Computed values

In$_{2}$Ga$_{3}$Al$_{3}$N$_{8}$ (space group Pm, #6), under biaxial strain of -3% in the (001) plane, other dimensions fixed by GGA-PBEsol -> m$_{h}$* (harmonic average over directions) 0.628 m0, total energy per atom referenced to zero strain 30.41 meV/atom, mean in-plane stress σ$_{∥}$ (positive = tensile) -14.21 GPa
AuSbO$_{2}$ (space group R$\bar{3}$m, #166), under 5 GPa pressure by LDA (remark: doubtful) -> electronic DOS in a window of about ±0.2 eV centered on the Fermi energy 0.086 states/eV per atom
V$_{2}$WCo$_{9}$ (space group R3m, #160) by GGA-PBE -> magnetic moment per atom 0.00 μB per atom
MnFe$_{2}$Pt$_{4}$Ni$_{5}$ (space group Pmm2, #25), biaxial ε$_{∥}$ = -2%, (100) plane by LDA -> magnetic moment per atom 1.12 μB per atom
Sc4Al3N7 (space group R-3m), -4.5% biaxial strain in the (0001) plane, other dimensions held by GGA-PBEsol (remark: doubtful: the gap is so narrow that the bands may be inverted) -> conduction-band effective mass 0.29 m0
3R-MoSe$_{2}$, biaxial ε$_{∥}$ = +1%, (0001) plane by GFN1-xTB (tight binding) (remark: doubtful: it relaxed to a cell whose proportions differ from the given one's by over 8%) -> total energy per atom referenced to zero strain 1.954 meV/atom, mean in-plane stress σ$_{∥}$ (positive = tensile) 1.516 GPa
RhCuAl4 (space group P4/mmm) by WC -> electronic DOS in a window of about ±0.2 eV centered on the Fermi energy 0.473 states/eV per atom
Zr2CN (space group Pmmm) by GGA-PBE -> volume 12.6 A^3/atom
SbScSeTe2, sheet by LDA (remark: doubtful) -> ionization potential 4.42 eV
PbSi$_{3}$C (space group C2/m, #12) by LDA -> electronic DOS in a window of about ±0.2 eV centered on the Fermi energy 0.223 states/eV per atom
Ta$_{2}$MnFe (space group P4/mmm, #123) by LDA -> magnetic moment per atom 0.17 μB per atom
CoVO$_{4}$ (space group Cmmm, #65) by LDA -> mass per unit volume 5.497 g/cm3, mean NN distance 1.842 Å, unit-cell edge length a 6.109 Å, lattice parameter b 6.180 Å, c lattice constant 2.782 Å, mean distance d$_{avg}$ of the 6 nearest atoms from the Co site 1.837 Å
ZrWGe$_{2}$Si$_{2}$ (space group C2, #5) by r²SCAN -> mass per unit volume 8.295 g/cm3, mean NN distance 2.572 Å, unit-cell edge length a 4.902 Å, lattice parameter b 8.940 Å, c lattice constant 4.992 Å, conventional unit-cell parameter β 119.3 °
hcp Re (space group P63/mmc) by GGA-PBEsol (remark: doubtful) -> mean Fermi speed 5.164 10⁵ m/s
Cu2InAlO4 (space group C2/m), -1% biaxial strain in the (001) plane by r²SCAN -> conduction-band effective mass 0.55 m0
MoNbCN (space group P4/mmm, #123) by r²SCAN -> mass per unit volume 8.417 g/cm3, mean NN distance 2.184 Å, unit-cell edge length a 3.089 Å, c lattice constant 4.442 Å, mean distance d$_{avg}$ of the 6 nearest atoms from the Mo site 2.197 Å
Co$_{2}$PtNiSi$_{4}$ (space group Pm, #6), under 1.5 GPa pressure by GGA-PBEsol -> calculated band gap 0.00 eV
rock-salt SnTe (space group Fm$\bar{3}$m, #225), under 2 GPa pressure by PET-OMat-S (machine-learned potential) -> volume 31.3 A^3/atom [measured: SnTe (Fm-3m) at ambient pressure: volume = 31.11 Å³/atom (diffraction)]
Co2PtPd (space group Pmmm), -1.5% biaxial strain in the (001) plane by EAM (force field) -> volume 12.8 A^3/atom
HfGe2VO8 (space group C222) by MACE-MPA-0 (machine-learned potential) -> lowest zone-centre optic mode frequency (negative when imaginary) 109.9 cm⁻¹
CoPt$_{2}$Cu (space group P2/m, #10) by GGA-PBE -> magnetic moment per atom 0.56 μB per atom
NiAl (space group R-3m), +0.8% biaxial strain in the (0001) plane by PET-OMat-S (machine-learned potential) -> total energy per atom referenced to zero strain 1.174 meV/atom, mean in-plane stress σ$_{∥}$ (positive = tensile) 1.845 GPa
FePtPdNi (space group Cmmm) by GGA-PBE -> unit-cell edge length a 7.499 Å, lattice parameter b 10.82 Å, c lattice constant 2.700 Å, mass per unit volume 12.62 g/cm3, mean NN distance 2.602 Å, smallest first-neighbour distance of nickel 2.551 Å
In2Ga2SSe3 (space group P3m1), +2% biaxial strain in the (0001) plane, other dimensions held by SCAN -> m$_{h}$* (harmonic average over directions) 0.417 m0
Cu4CdZnSn2S8 (space group P-42m), -1% biaxial strain in the (001) plane by HSE -> calculated direct gap E$_{g}$,dir 1.162 eV
WTiS$_{3}$Se (space group Cm, #8) by PBE+D3(BJ) -> volume 18.1 A^3/atom
K2PtCl4 (space group P4/mmm, tetragonal) by GGA-PBEsol -> calculated band gap 1.82 eV
SnGeSi$_{8}$ (space group R3m, #160), biaxial ε$_{∥}$ = -0.75%, (0001) plane by GGA-PBEsol -> volume 21.4 A^3/atom
ScPbSe$_{2}$I (space group I$\bar{4}$m2, #119) by r²SCAN -> E$_{form}$ -1.14 eV per atom
InSc$_{3}$O$_{6}$ (space group R3, #146) by GGA-PBEsol -> mass per unit volume 4.829 g/cm3, mean NN distance 2.067 Å, unit-cell edge length a 5.364 Å, c lattice constant 14.31 Å, mean distance d$_{avg}$ of the 6 nearest atoms from the Sc site 2.125 Å
NaNiSiO$_{4}$ (space group P2$_{1}$2$_{1}$2$_{1}$, #19) by r²SCAN -> maximum local spin moment 2.010 μ_B
rutile SnO$_{2}$, +1.5% [001] uniaxial strain by revPBE -> lowest zone-centre optic mode frequency (negative when imaginary) 65.71 cm⁻¹